tetragonal rutile vanadium dioxide, (001) biaxial strain, ε = +0.5%
functional: GGA-PBEsol
remark: doubtful
density of states within about 0.2 eV of the Fermi level: 0.784 states/eV per atom
energy relative to the unstrained cell: 0.472 meV/atom
mean in-plane stress, positive in tension: 2.166 GPa

AuCdSn<sub>2</sub> (P-3m1)
functional: r2SCAN+D3(BJ)
remark: doubtful: it includes the strain energy of another functional's geometry
energy relative to the P-6m2 order with 50% unlike pairs: -53.86 meV/atom

Cs<sub>3</sub>BrI<sub>2</sub> (I4/mmm), (001) biaxial strain, ε = -2.25%
functional: GGA-PBEsol
theoretical band gap: 3.89 eV

NaGe<sub>3</sub>P<sub>3</sub> (Pmc2<sub>1</sub>)
functional: GGA-PBE
remark: doubtful
hole mass (harmonic mean over directions): 0.652 m_e

Pb<sub>3</sub>HfTi<sub>2</sub>O<sub>9</sub> (Cmmm), at 8 GPa
functional: optB88-vdW
remark: doubtful
electron effective mass: 0.70 m_e

ZrSnS2Se2 (P2/m), +3% biaxial strain in the (100) plane
functional: optB86b-vdW
remark: doubtful: the average over energy may be far from the value at the Fermi level itself, and can even change the other way
density of states within about 0.2 eV of the Fermi level: 0.213 states/eV per atom

hcp platinum
functional: CHGNet 0.3.0 (machine-learned potential)
volume: 15.7 Å³/atom
experimental value: Pt (Fm-3m): volume = 15.09 Å³/atom (diffraction)

YScAlN<sub>3</sub> (P3m1)
functional: GGA-PBEsol
remark: doubtful: the gap is so narrow that the bands may be inverted
electron effective mass: 0.27 m_e